Simulation summary

Formula  Symmetry  Case  Theory  Remark  Result  measured
YHf2NbC2N2  R-3m  -  DFT (r2SCAN)  -  average surface energy γ_avg of the Wulff particle 1.54 J/m²; fractional area of the dominant set of symmetry-equivalent faces on the Wulff polyhedron 100 %; particle flatness (Wulff model) 1; elongation of the crystal's equilibrium form 1; sphericity of the Wulff shape 0.81; E_form (5 nm NP) -1.269 eV per atom  -
HfN2W  P63/mmc  -  DFT (r2SCAN)  -  E_form -0.8 eV per atom  -
GdN4PSi (213) surface  I-4  -  DFT (r2SCAN)  may be polar  specific surface energy 2.0 J/m²  -
Ca4Mg5Rh2O4  I4/mmm  -  r²SCAN+rVV10  -  density 3.92 g/cc; E_compound − E_competing phases 109 meV/atom; cohesion energy 4.54 eV per atom; total density of states (TDOS) at EF 0.19 per eV per atom  -
Co3S5Tl  C2/m  -  DFT (r2SCAN)  -  average volume per atom 17 Å3/atom  -
CuHf3InPt2Sn2  P3m1  -  hybrid DFT (HSE06)  -  calculated band gap Eg 0.7 eV  -
Cs2La4Y2Ge5Se7  P1  -  DFT (PBEsol)  -  bulk modulus B0 36 GPa  -
rock-salt YN  Fm-3m  -  r²SCAN+rVV10  -  shear modulus 131 GPa; E-modulus 314 GPa  -
B2CdIr5MgNi  Cmmm  -  r²SCAN+U  -  magnetic moment 0.0 μB per atom  -
Cu13Be3Ge2  P-6m2  -  DFT (r2SCAN)  -  average volume per atom 11 Å3/atom  -
Fe4Ir3Al  Pmmm  -  DFT (r2SCAN)  -  calculated band gap Eg 0.0 eV  -
Mn2CoAs3  P-3m1  (01-13) surface  DFT (r2SCAN)  -  E_vac − EF 4.5 eV  -
Mo3Si5Zn  I4mm  -  DFT (r2SCAN)  -  calculated band gap Eg 0.0 eV  -
Nb2S4SeSn  P-1  -  r²SCAN+rVV10  -  E_form -1.0 eV per atom  -
LaAlBr6  C2/c  -  hybrid DFT (HSE06)  -  calculated band gap Eg 4.6 eV  -
AuN4PdRe2  Pmm2  -  DFT (r2SCAN)  -  magnetic moment 0.0 μB per atom  -
HMg5SiY  P4/nmm  -  DFT (r2SCAN)  -  average volume per atom 19 Å3/atom  -
B4CHg3NTi5  P3m1  -  DFT (r2SCAN)  -  magnetic moment 0.0 μB per atom  -
alpha-CaF2  -  -  r²SCAN+rVV10  -  average volume per atom 13 Å3/atom  volume = 13.58 Å³/atom (diffraction)
BiCoO3  R-3  -  r²SCAN+U  -  bulk modulus B0 36 GPa  -
rock-salt SeSn  Fm-3m  -  DFT (PBEsol)  -  magnetic moment 0.0 μB per atom  -
wolframite-type FeO4W  -  -  DFT (r2SCAN)  -  magnetic moment 0.0 μB per atom  -
TlGaSe2-type InS2Tl  -  -  hybrid DFT (HSE06)  -  E_form -0.6 eV per atom  -
Rh4Si3Sr  P4/mmm  -  DFT (r2SCAN)  -  density 7.27 g/cc; E_compound − E_competing phases 28 meV/atom; cohesion energy 5.59 eV per atom; total density of states (TDOS) at EF 0.34 per eV per atom  -